DFT results

tetragonal Ag2MgSnS4 (space group #111) by DFT (r2SCAN) -> nearest neighbours (Sn–S) 2.42 Å, nearest neighbours (Mg–S) 2.46 Å, nearest neighbours (Ag–S) 2.55 Å
cubic CaCu3Ga2Ta2O12 (space group #201) by DFT (r2SCAN) (remark: without LO-TO splitting) -> highest zone-center phonon frequency 794 cm⁻¹
Ba(ClO4)2·3H2O (space group P63/m) by DFT (r2SCAN) -> mean on site force constant (Ba) 72 N/m, mean on site force constant (H) 291 N/m, mean on site force constant (Cl) 1324 N/m, mean on site force constant (O) 414 N/m
trigonal Ac4O2S3F2 (space group #164), T = 300 K by DFT (r2SCAN) -> lattice thermal conductivity (a) 5.2 W/(m K), lattice thermal conductivity (b) 5.2 W/(m K), lattice thermal conductivity (c) 2.7 W/(m K)
monoclinic Na2PdF4 (space group #14) by DFT (r2SCAN) (remark: One compound that might be among its lowest competing phases, Na17Pd15F48 (from the Materials Project, space group P1, with 160 atoms in its primitive cell), went uncalculated, so the energy above the hull may be too low) -> energy above hull 0.0 meV/atom
monoclinic BAsO3 (space group #14) by r²SCAN+rVV10 -> mean on site force constant (B) 615 N/m, mean on site force constant (As) 379 N/m, mean on site force constant (O) 346 N/m
rhombohedral Ba3AgSbO6 (space group #167), T = 300 K by DFT (r2SCAN) -> lattice thermal conductivity (a) 1.6 W/(m K), lattice thermal conductivity (b) 1.6 W/(m K), lattice thermal conductivity (c) 2.5 W/(m K)
monoclinic La2MgMoO6 (space group #14) by r²SCAN+U and HSE06 -> electronic permittivity 4.60, ionic permittivity 18.8, refractive index 2.14, birefringence 0.024, reflectance below the gap 0.132, electronic polarisability 16.6 Å³ per formula unit
trigonal MgZnNiF6 (space group #163), T = 600 K by r²SCAN+U -> frequency below which heat is carried (50%) 71 cm-1, frequency below which heat is carried (90%) 199 cm-1
CaFeTeO6 (space group P312) by r²SCAN+U (remark: Force constants that were fitted to randomly displaced supercells do give a clearly imaginary mode, which these waves may have missed) -> mean on site force constant (Ca) 99 N/m, mean on site force constant (Fe) 384 N/m, mean on site force constant (Te) 695 N/m, mean on site force constant (O) 221 N/m
monoclinic C12H14CuN4O5 (space group #5) by r²SCAN+rVV10 and HSE06 -> static dielectric constant 3.9
orthorhombic PbCuVO4(OH) (lead copper vanadate hydroxide) (space group #62) by DFT (r2SCAN) (remark: has imaginary modes) -> most imaginary phonon frequency -24 cm-1, highest phonon frequency 3351 cm-1, highest longitudinal phonon frequency at gamma 3351 cm-1
triclinic BaIn(BF4)F2 (space group #1) by DFT (r2SCAN) -> powder d 1.79 pm/V, largest d with pump and harmonic polarised alike 4.28 pm/V, Miller ratio 0.470 pm/V
monoclinic Sn(NH2)2F2 (space group #12) by r²SCAN+rVV10 -> isochoric specific heat at 298 K 0.623 J/(g K)
monoclinic CuCr3(PO4)4 (space group #6) by r²SCAN+U -> mean phonon frequency (Cu) 217 cm-1, mean phonon frequency (Cr) 306 cm-1, mean phonon frequency (P) 619 cm-1, mean phonon frequency (O) 528 cm-1
monoclinic BaWF7 (space group #11) by r²SCAN+U -> energy above hull 0.0 meV/atom, density 5.81 g/cm³
B19 MoIr (space group Pmma) by PBEsol + spin-orbit coupling -> resistivity at 300 K 12.0 μΩ cm
hexagonal Zr5Pb3Si (space group #193) by DFT (r2SCAN) -> rms displacement at 298 K (Zr, c) 0.075 Å, rms displacement at 298 K (Zr, perpendicular to c) 0.076 Å, rms displacement at 298 K (Pb, c) 0.079 Å, rms displacement at 298 K (Pb, perpendicular to c) 0.071 Å, rms displacement at 298 K (Si, c) 0.103 Å, rms displacement at 298 K (Si, perpendicular to c) 0.074 Å
MoNiP8 (space group P-31c) by DFT (r2SCAN) -> rms displacement along one axis at 298 K (Mo) 0.059 Å, rms displacement along one axis at 298 K (Ni) 0.057 Å, rms displacement along one axis at 298 K (P) 0.064 Å
monoclinic InTa3O9 (space group #11), electron carriers by r²SCAN + spin-orbit coupling -> Seebeck coefficient at 300 K (doping 1e+18 per cm³) -506 μV/K, Seebeck coefficient at 300 K (doping 1e+19 per cm³) -310 μV/K, Seebeck coefficient at 300 K (doping 1e+20 per cm³) -136 μV/K, Seebeck coefficient at 300 K (doping 1e+21 per cm³) -52 μV/K
rhombohedral AuRhF6 (space group #148) by r²SCAN and HSE06 -> electronic permittivity 7.06, ionic permittivity 3.89, refractive index 2.66, birefringence 0.279, reflectance below the gap 0.205, electronic polarisability 16.6 Å³ per formula unit
B1 yttrium phosphide, holes by r²SCAN + spin-orbit coupling (remark: The undoped crystal's own electrons and holes change the coefficient by 10 μV/K or more up to 10²⁰ per cm³ at 300 K, up to 10²⁰ at 600 K and up to 10²¹ at 900 K, and the second set's often at heavier doping and lower temperature too. Those values, of which some even have their sign reversed, hang on the overlap, and on giving electrons and holes the same relaxation time. r2SCAN can close a real gap. HSE06 gives these bands no gap) -> Seebeck coefficient at 300 K (doping 1e+18 per cm³) -6 μV/K, Seebeck coefficient at 300 K (doping 1e+19 per cm³) -6 μV/K, Seebeck coefficient at 300 K (doping 1e+20 per cm³) -4 μV/K, Seebeck coefficient at 300 K (doping 1e+21 per cm³) 19 μV/K
orthorhombic Ti2ZnGa3 (space group #65) by DFT (r2SCAN) -> plasma energy 4.5 eV, root mean square Fermi speed 0.52 ×10⁶ m/s, states of both spins at Fermi level 0.42 per eV per atom, electron phonon coupling lambda 0.25, transport electron phonon coupling 0.27, phonon energy below which half of the transport coupling lies 22 meV
gamma-manganese tetraphosphide, electron carriers by HSE06 + spin-orbit coupling -> highest power factor over relaxation time (300 K) 16 ×10¹⁰ W/(m K² s), highest power factor over relaxation time (600 K) 21 ×10¹⁰ W/(m K² s), highest power factor over relaxation time (900 K) 23 ×10¹⁰ W/(m K² s)